Crystal, Symmetry, Case, Functional, Result, measured
trigonal BeTlSbCl6, "P3, No. 143", "nanosheet, 1 layer", EV93, conduction-band effective mass 3.01 m_e, -
tetragonal Hg2SiTe4 (101), "I-42m, No. 121", 16.7 Å film, PBEsol, surface energy 0.18 J/m², -
orthorhombic SrCoRh4P2, "Immm, No. 71", -, r²SCAN, avg. NN distance (Co) 2.138 Å, -
hexagonal Nb3S4, "P63/m, No. 176", "Ta substituting for Nb (TaNb), 1 in 12", optB88-vdW, "near-Fermi-level density of states (DOS, window half-width ≈ 0.4 eV) 0.445 states/eV per atom", -
Ca2Ag3Ga4Al, P-4m2, -, HSE06, "near-Fermi-level density of states (DOS, window half-width ≈ 0.4 eV) 0.364 states/eV per atom", -
monoclinic barium indate (Ba2In2O5), "C2/m, No. 12", -, PBEsol, theoretical electronic band gap 1.75 eV, "Ba2In2O5 (Ima2): optical gap = 2.94 eV (at an unstated temperature, by diffuse reflectance spectroscopy, on a polycrystal)"
Ba2CdAsP, Ima2, -, HSE06, ΔH_mix relative to Ba2CdAs2 (Ibam) and Ba2CdP2 (Ibam) 1.969 meV per atom, -
rhombohedral Ti6Al7, "R-3m, No. 166", "Zn substituting for Al (ZnAl) (6-fold site), 1 in 28", PBEsol, "near-Fermi-level density of states (DOS, window half-width ≈ 0.4 eV) 0.664 states/eV per atom", -
Au4CuGa, Cmmm, -, r2SCAN+D3(BJ)-ATM, formation enthalpy -0.08 eV atom⁻¹, -
rutile GeO2, P42/mnm, "Au substituting for Ge, 1 in 16", LDA, net spin magnetisation per cell 0.999 μ_B; largest on-site spin moment 0.425 μ_B, -
Y3Pd2, R-3, "Zr substituting for Y (10-fold site), 1 in 18", optB88-vdW, "near-Fermi-level density of states (DOS, window half-width ≈ 0.4 eV) 1.037 states/eV per atom", -
cubic Fr2TaCl6, "Fm-3m, No. 225", -, PBEsol, "near-Fermi-level density of states (DOS, window half-width ≈ 0.2 eV) 1.190 states/eV per atom; polycrystalline shear modulus in the Voigt-Reuss-Hill approximation 5.55 GPa; polycrystalline Young's modulus (Hill) 14.25 GPa; elastic stiffness constant C11 16.74 GPa; elastic stiffness constant C12 8.16 GPa; elastic stiffness constant C44 6.59 GPa", -
RbSnInCl6, P312, -, PBEsol, formation enthalpy -1.34 eV atom⁻¹, -
cubic Ta3Ru, "Fm-3m, No. 225", "neutral Ta-on-Ru antisite defect (TaRu), 32-atom cell", PBEsol, "near-Fermi-level density of states (DOS, window half-width ≈ 0.4 eV) 0.655 states/eV per atom", -
Ta2W3, -, "(001) thin film, about 8 Å thick ({100} on the underlying cubic axes), with Nb for the outermost W", HSE12s, vacuum work function 3.90 eV, -
monoclinic Ga6AlP2As5, "Cm, No. 8", "Si substituting for Ga (SiGa) (site 6 of 6), 1 in 12", HSE06, theoretical widest gap in the density of states around E_F 1.653 eV; theoretical energy gap between occupied and unoccupied states 0.000 eV, -